Computed values

When InTm3N (Pm-3m) is measured, the volume is 20.87 Å³/atom (diffraction). According to DFT (r2SCAN), antiperovskite InTm3N has a volume of 21 Å³ per atom. When Pd15P2 (R-3) is measured, the volume is 14.65 Å³/atom (diffraction). According to DFT (r2SCAN), Pd15P2 (R-3) has a volume of 15 Å³ per atom. Measurements on AsPO4 (Pnma) find a volume of 12.71 Å³/atom (diffraction). According to r2SCAN+D4, AsPO4 (Pnma) has a volume of 13 Å³ per atom. At the hybrid DFT (HSE06) level, MgCu24Ba7O32 (Fmm2) shows a volume of 15 Å³ per atom. At the DFT (r2SCAN) level, Ru2YP2 (I4/mmm) shows a volume of 16 Å³ per atom. Measurements on IrNbSi (Pnma) find a volume of 14.76 Å³/atom (diffraction). According to DFT (r2SCAN), IrNbSi (Pnma) has a volume of 15 Å³ per atom. At the DFT (r2SCAN) level, W4Nb5 (I4/mmm) shows a volume of 17 Å³ per atom. According to r2SCANh, Sn7Ba16GeO32 (C2/m) has a volume of 16 Å³ per atom.